Formula	Space group	Case	Theory	Remark	Result	measured
HfO2	P21/c	on the lattice of TiO2	PBEsol	-	electron effective mass m* 0.85 m_0	-
rubidium copper manganese nitride RbCuMnN2	No. 115	-	PBE	-	density of states within about 0.2 eV of the Fermi energy 0.397 states/eV per atom; spin polarization ratio near the Fermi energy 90.70 %; maximum spin magnetic moment on a single atom 2.656 μB	-
barium zirconium titanium oxide Ba2ZrTiO6	No. 123	(001) in-plane biaxial strain of +2.4%, no out-of-plane cell relaxation	MACE-MPA-0 (machine-learned potential)	-	strain energy 17.74 meV/atom; average of the two in-plane principal stresses (tension taken as positive) 7.817 GPa	-
marcasite-type FeSe2	Pnnm	-1% biaxial strain in the (010) plane	GW (G₀W₀@PBE)	-	computed electronic band gap 0.6 eV	unstrained FeSe2 (Pnnm): band gap 0.9 eV
galena (PbS)	Fm-3m	+2.4% uniaxial strain along [001], other dimensions held	PET-OMat-S (machine-learned potential)	-	lowest zone-center optical phonon frequency (negative if imaginary) -55.74 cm^-1	-
B3Al2Sb5	No. 119	-	AM05	-	atomic volume 22 Å³ per atom	-
SiS2-type BeCl2	-	uniaxially strained by +4.5% along [001], zero transverse strain	rev-vdW-DF2	-	electron effective mass m* 0.43 m_0	-
RuFeTe2Se2	P2/m	+1.5% biaxial strain in the (100) plane, other dimensions held	PET-OMat-S (machine-learned potential)	-	lowest zone-center optical phonon frequency (negative if imaginary) 111.6 cm^-1	-
calcium tin oxide CaSnO3	No. 148	uniaxially strained by +1% along [0001], zero transverse strain	HSE06@PBE	-	computed electronic band gap 4.7 eV	unstrained CaSnO3 (R-3): band gap 4.4 eV (powder, optical absorption)
rutile TiO2	No. 136	at 6 gigapascals	LDA	-	atomic volume 10 Å³ per atom	TiO2 (P42/mnm) at ambient pressure: volume 10.40 Å³/atom (diffraction)
intermetallic AuAgSn2	No. 187	-	PET-OMat-S (machine-learned potential)	-	atomic volume 24 Å³ per atom	-
HfZrW2Mo2	Imm2	-	PBEsol	-	E_f -0.1 eV per atom	-
intermetallic TiCo	No. 129	-	PBE	-	magnetization M 0.6 Bohr magnetons per atom	-
indium lithium oxide InLiO	No. 123	under biaxial strain of +1% in the (001) plane	PBEsol	-	lowest zone-center optical phonon frequency (negative if imaginary) 74.81 cm^-1	-
Bi5Sb3Te12	No. 6	-	PBEsol	-	E_f -0.1 eV per atom	-
Mg3STe2	P-3m1	-	MACE-MPA-0 (machine-learned potential)	-	atomic volume 24 Å³ per atom	-
ZrTiN2	P4/mmm	-	rSCAN	doubtful: it includes the strain energy of another functional's geometry	relative total energy (P-6m2 phase taken as zero) -62.78 meV/atom	-
In4C2Sn	R3m	-	PET-OMAD-S (machine-learned potential)	doubtful: it includes the strain energy of another functional's geometry	E_f 0.8 eV per atom	-
Rb2CdSeSO6	No. 166	R-3m ordered phase, 100% dissimilar pairs	PBEsol	-	energy per atom referenced to the R3m atomic arrangement 1.946 meV/atom	-
NbMoSSe3	No. 156	-	PBE	-	density of states within about 0.2 eV of the Fermi energy 0.452 states/eV per atom	-
lanthanum iron aluminum oxide La2FeAlO6	No. 123	-	WC	doubtful	maximum spin magnetic moment on a single atom 2.067 μB	-
molybdenum tungsten telluride MoWTe4	No. 12	-	rev-vdW-DF2	-	shortest W–neighbor distance in the first coordination shell 2.733 Å; longest W–neighbour distance in the first coordination sphere 2.737 Å	-
WSSe	-	ultrathin sheet	MS2	-	E_vac − E_CBM 3.9 eV	-
nickel iodide NiI2	No. 12	uniaxial strain ε = -2.4% along [100]	r²SCANh	-	maximum spin magnetic moment on a single atom 1.527 μB	unstrained NiI2 (C2/m): ordered moment 1.6 μB (for Ni, 4.2 K)